| formula | symmetry | system | theory | remark | result | observed |
|---|---|---|---|---|---|---|
| Pt2AgSn4 | #166 | neutral Pt-on-Sn antisite (Pt_Sn) (6-fold site), supercell size: 28 atoms | AM05 | - | N(E) within ~0.4 eV of EF 0.380 states/eV per atom | - |
| Ti3TaGe2Si6 | #21 | neutral Si vacancy (V_Si) (14-fold site), supercell size: 24 atoms, reference: pure elements | vdW-DF-cx | doubtful: it includes the strain energy of another functional's geometry | ΔEf 2.59 eV | - |
| hexagonal cadmium telluride | - | - | PBE0@PBE | - | calculated band gap 2.09 eV | CdTe (P63mc): band gap 1.47 eV (film, UV-Vis absorption) |
| VSn2 | #140 | - | GGA-PBEsol | - | E_form -0.11 eV per atom | - |
| Ni3Cu2Ga | Cmmm | - | MACE-MPA-0 (machine-learned potential) | - | Hill shear modulus 67.62 GPa; polycrystalline Young's modulus (Hill) 177.8 GPa; Poisson's ratio νH in the Hill approximation 0.315; aggregate compressional wave velocity VP 5.315 km s⁻¹; transverse wave speed cT in a polycrystalline solid 2.765 km s⁻¹; Debye temperature derived from elastic moduli 406.2 K | - |
| Ti3TaNb | - | (110) thin film, ca. 10 Å thick, in the ordered crystal's own setting, outermost Nb sites occupied by Sc | BEEF-vdW | - | N(E) within ~0.2 eV of EF 1.621 states/eV per atom | - |
| MnSeF | P3m1 | - | PBEsol+DMFT | - | long-time d-shell moment in the paramagnet (maximum over sites) 4.495 μB; highest instantaneous on-site magnetic moment of the d electrons 4.562 μB | - |
| SrPd2Ga | Pmmn | - | r²SCAN | - | unit cell dimension a 4.333 Å; b 6.870 Å; unit-cell parameter c 5.892 Å; crystallographic density Dx 7.009 g/cm³; average nearest-neighbour interatomic distance 2.718 Å; avg. distance from Ga to its 6 NNs 2.574 Å | - |
| Nb2PdSi2 | #127 | (101) face, d_slab = 12.7 Å | HISS | - | workfunction 3.90 eV | - |
| Ir4Co | #87 | - | SevenNet-l3i5 (machine-learned potential) | without LO-TO splitting | highest Γ-point phonon frequency 211 cm^-1 | - |
| Cs2Co3S4 | C2/m | Rb substituting for Cs, 1 in 8 | r²SCAN | - | total spin moment per cell 35.99 μB; maximum atom-resolved spin moment 2.465 μB | - |
| RuCoNi | #107 | (100) face, d_slab = 10.2 Å | HSE | doubtful | magnetic moment 1.53 μB/atom | - |
| NbV4Pt5 | P4/mmm | (101) surface, 10.7 Å film | HISS | - | calculated band gap 0.00 eV | - |
| Hf2Pt3Ni3 | P63/mmc | - | r²SCAN | - | N(E) within ~0.4 eV of EF 0.195 states/eV per atom | - |
| CdBe2Se2S | #9 | - | HSE | doubtful | electron effective mass 0.25 mₑ | - |
| Sc4GeAsTe2 | #10 | neutral Sc vacancy (V_Sc) (next to 2 As, 1 Ge and 3 Te), supercell size: 32 atoms | GGA-PBEsol | - | N(E) within ~0.4 eV of EF 0.254 states/eV per atom | - |